Calculated properties

formula  symmetry  case  observed  theory  remark  theoretical minimum direct band gap [eV]
SnSb2O6  R3  -  -  PBE+D3(BJ)  -  1.957
WSSe  P-6m2  -  WSSe (alloy, P63/mmc): optical gap = 1.77 eV (1 layer, micro-photoluminescence peak)  PBE+D3(BJ)  -  0.977
Mg2ZrHfO6  P4/mmm  -  -  HSE06@PBE  -  2.168
Ba2SnTiO6  P4/mmm  on the lattice of Pb2SnTiO6  -  PBEsol+U  -  2.296
Cs2SnBr2I4  Imm2  +1.6% uniaxial deformation along [001], cell otherwise fixed  Cs2SnBr2I4 (alloy, Fm-3m): band gap = 1.4 eV (film, from diffuse reflectance spectra)  DFT-PBE  -  0.542
t-tellurium  -  -0.75% (11-20) biaxial strain  unstrained Te (P3121): band gap = 0.33 eV (0 K)  HSE06+D3(BJ)  -  0.367
Cd2Zn2PbGeO8  Pmm2  applied [100]–[010] shear of +4.5%  -  HSE06@PBE  -  1.481
1T-HfSe2  P-3m1  -3% biaxial strain in the (0001) plane  unstrained HfSe2 (1T, P-3m1): smallest direct gap = 2.02 eV (reflectivity)  DFT-HSE06  doubtful: the step to a band edge, which was taken from another method's bands, may not hold here  1.679
ordered Mg0.375Zn0.625O  Cm  -1% [100] uniaxial strain  -  PBE0@PBE  -  4.104
TiO2(B)  C2/m  +1.6% biaxial strain in the (001) plane, other dimensions held  unstrained TiO2 (anatase, I41/amd): smallest direct gap = 3.98 eV (experiment quoted from earlier work)  GFN1-xTB (tight binding)  -  2.112
ScIn2GaO6  R3  -0.8% [11-20] uniaxial strain  -  DFT-HSE06  -  4.415
Cs2HgS2  Pbam  +2.4% (010) biaxial strain  -  GLLB-SC  -  4.603
ordered Sc0.5Al0.5N  Pna2_1  -  -  r²SCAN0  -  5.417
Au6CdZrSe6  R3  at 2 GPa  -  DFT-PBEsol  -  0.374
cubic diamond (carbon)  -  -  smallest direct gap = 7.3 eV (diamond, 298 K)  PBE0  -  7.757
defect chalcopyrite zinc aluminum selenide  -  -3% uniaxial deformation along [001], cell otherwise fixed  unstrained ZnAl2Se4 (I-4): band gap = 3.52 eV (13 K, optical energy gap)  DFT (LDA)  -  1.996
Cs2Sn2Cl3Br3  P4mm  -0.8% [100] uniaxial strain  unstrained CsSnCl1.5Br1.5 (alloy, Pm-3m): band gap = 2.26 eV (diffuse reflectance)  HSE06@PBE  -  1.050
Cs4SeS4  P-43m  +3% (111) biaxial strain  -  PBEsol+D3(BJ)  -  1.532
Sc2GaAlS6  R3  +1% [0001] uniaxial strain  -  DFT-PBEsol  -  1.832
tetragonal LLTO (LiLaTi2O6)  -  -  -  SCAN  -  2.699
MgZn3Se2Te2  P3m1  -  -  DFT (LDA)  -  0.758
rock-salt lithium iodide  -  -  band gap = 5.9 eV  GW (G0W0@PBE)  -  6.299
KYHf2O6  Amm2  -  -  SCAN  -  4.937
8H-silicon carbide  P6_3mc  initial space group P63mc, form 1  SiC (cubic, F-43m): smallest direct gap = 6.0 eV (300 K)  HSE06@PBE  -  3.906